Simulation summary

tetragonal SrTiO3 in I4/mcm
functional: HSE06
calculated lowest direct band-gap energy E_dir: 3.374 eV
measured: band gap = 3.26 eV (perovskite, single crystal, 3 K, optical absorption)

KAgO2 in C2/c, (001) plane strained biaxially by +1%
functional: PBEsol
calculated lowest direct band-gap energy E_dir: 1.576 eV

Li3NbS3Te in R3m, (0001) biaxial strain, ε_∥ = +2%, ε_⊥ = 0
functional: DSH
calculated lowest direct band-gap energy E_dir: 4.691 eV

Ca2MgO3 in P-3m1
functional: QSGW
calculated lowest direct band-gap energy E_dir: 7.795 eV

Sc5Ga3N8 in R-3m
functional: HSE06
calculated lowest direct band-gap energy E_dir: 2.798 eV
hole effective mass (harmonic mean over directions): 0.651 m_e

CsMgAgS2 in Cmme, +3% biaxial strain in the (010) plane, other dimensions held
functional: LDA
remark: doubtful: the result may owe much to the strain of another method's geometry
calculated lowest direct band-gap energy E_dir: 2.158 eV

BaCaBi2O4I2 in Amm2, (001) biaxial strain, ε_∥ = +3%, ε_⊥ = 0
functional: HSEsol
calculated lowest direct band-gap energy E_dir: 3.864 eV

Ga5AlPAs5 in P3m1
functional: HSE06
calculated lowest direct band-gap energy E_dir: 1.478 eV
hole effective mass (harmonic mean over directions): 0.196 m_e